Computed values

As measured, CeRu2Si2 (I4/mmm) has a volume of 17.15 Å³/atom (diffraction). HSEsol predicts that CeRu2Si2 in I4/mmm has a cell volume per atom of 16.9 A^3/atom.
r²SCAN gives Co2FeGa in Fm-3m a site-resolved spin magnetic moment of Co of 1.32 μ_B and a site-resolved spin magnetic moment of Fe of 2.95 μ_B.
As measured, LiCoO2 (R-3m) has a highest zone-centre phonon of 595 cm⁻¹ (rhombohedral layered, Raman spectroscopy). MS2 predicts that layered LiCoO2 in R-3m (remark: without LO-TO splitting) has a top zone-centre optical mode of 606 cm-1.
Measurements on RuGa2 (Fddd) find a = 8.19, c = 8.712 Å (orthorhombic TiSi2 type, ceramic, powder XRD, on the paper's own axes). LDA gives orthorhombic RuGa2 in #70 a lattice parameter along the a axis of 4.674 angstrom, a b-axis lattice constant of 8.074 angstrom and a unit-cell edge length c of 8.590 angstrom.
SCAN predicts that Cr2SiO4 in Fddd (remark: in its own antiferromagnetic order) has a net magnetic moment μ of 0.00 μB per atom.
r2SCAN+D4 gives trigonal Rb3Sb2Br9 in #164 an enthalpy of formation of -1.28 eV/atom.
Measurements on Co (P63/mmc) find a C33 of 358.1 GPa (hcp), a C44 of 75.5 GPa (hcp, single crystal, 298 K) and a C66 of 71 GPa (single crystal, ultrasound). GGA-PBEsol gives hcp Co in P63/mmc an elastic stiffness coefficient c33 of 471 GPa, an elastic stiffness coefficient c44 of 112 GPa and an elastic stiffness coefficient c66 of 112 GPa.
rev-vdW-DF2 predicts that monoclinic InTaO4 has an isotropic shear modulus of 70.1 GPa, an isotropic modulus of elasticity E of 185 GPa, an isotropic transverse contraction ratio of 0.323, an elastic stiffness coefficient c11 of 248 GPa, an elastic stiffness coefficient c12 of 146 GPa and an elastic stiffness coefficient c13 of 143 GPa.
Measurements on RbCuZrSe3 (Cmcm) find a band gap of 0.95 eV (diffuse reflectance). r2SCANh predicts that orthorhombic RbCuZrSe3 in #63 has a theoretical minimum vertical gap between the valence and conduction bands of 1.05 eV.
Experimentally, Co2Al5 (P63/mmc) has a Debye temperature of 601 K (single crystal, calorimetric, relaxation calorimetry). B3LYP predicts that Co2Al5 in P63/mmc has a Debye characteristic temperature of 612 K.
r²SCAN gives GdCd4O(BO3)3 in Cm an enthalpy of formation of -2.23 eV/atom.
Experiment gives HoRh (Pm-3m) a = 3.388 Å. revPBE predicts that B2 HoRh has a lattice parameter along the a axis of 3.432 angstrom.
Measurements on BiNbO4 (P-1) find a band gap of 3.36 eV (powder, diffuse reflectance). r2SCANh gives orthorhombic BiNbO4 a theoretical minimum vertical gap between the valence and conduction bands of 4.37 eV.
BEEF-vdW predicts that tetragonal TiBe12 has an elastic stiffness coefficient c33 of 297 GPa, an elastic stiffness coefficient c44 of 132 GPa and an elastic stiffness coefficient c66 of 114 GPa.
As measured, TaB2 (P6/mmm) has a Debye temperature of 452 K (calorimetric, low temperature, acoustic modes only convention, low-temperature heat capacity). GGA-PBEsol gives AlB2-type TaB2 in #191 a P-wave velocity of 6.96 km/s, a transverse sound velocity of 4.13 km/s and a Debye characteristic temperature of 652 K.
When Cu2ZnSiS4 (Pmn21) is measured, the volume is 18.26 Å³/atom (296 K, diffraction). HSE06+D3 predicts that Cu2ZnSiS4 in Pmn21 has a cell volume per atom of 17.6 A^3/atom.
When ScAlO3 (Pnma) is measured, the shear modulus is 140 GPa (perovskite, isotropic aggregate value). SCAN predicts that ScAlO3 perovskite in #62 has an isotropic shear modulus of 136 GPa, an isotropic modulus of elasticity E of 342 GPa, an isotropic transverse contraction ratio of 0.258, an elastic stiffness coefficient c11 of 474 GPa, an elastic stiffness coefficient c12 of 159 GPa and an elastic stiffness coefficient c13 of 142 GPa.
r²SCAN predicts that h-HoMnO3 has an elastic stiffness coefficient c33 of 346 GPa, an elastic stiffness coefficient c44 of 103 GPa and an elastic stiffness coefficient c66 of 59.4 GPa.
AM05 predicts that hexagonal Ti2GaN in #194 has a cell volume per atom of 12.6 A^3/atom.
Experimentally, ThN (Fm-3m) has a formation enthalpy of -379 kJ/mol, or -1.964 eV/atom (298.15 K, derived from the decomposition pressure of Th3N4). optB88-vdW predicts that rock-salt ThN in Fm-3m has an enthalpy of formation of -1.77 eV/atom.
In the lab, BiCuOSe (P4/nmm) shows a = 3.929, c = 8.929 Å (powder XRD). LDA predicts that tetragonal BiCuOSe in #129 has a lattice parameter along the a axis of 3.858 angstrom and a unit-cell edge length c of 8.816 angstrom.
As measured, UB2 (P6/mmm) has a formation enthalpy of -39.3 kcal/mol (298 K). r2SCAN-L gives hexagonal UB2 in #191 an enthalpy of formation of -0.58 eV/atom.
revTPSS gives cubic Fe2MnGa in #225 a lattice parameter along the a axis of 5.611 angstrom.
In experiments on CuO (C2/c), the ordered moment is 0.68 μB (monoclinic tenorite, AF1 collinear AFM phase, for Cu, neutron diffraction). LDA predicts that monoclinic CuO in #15 has a site-resolved spin magnetic moment of Cu of 0.00 μ_B.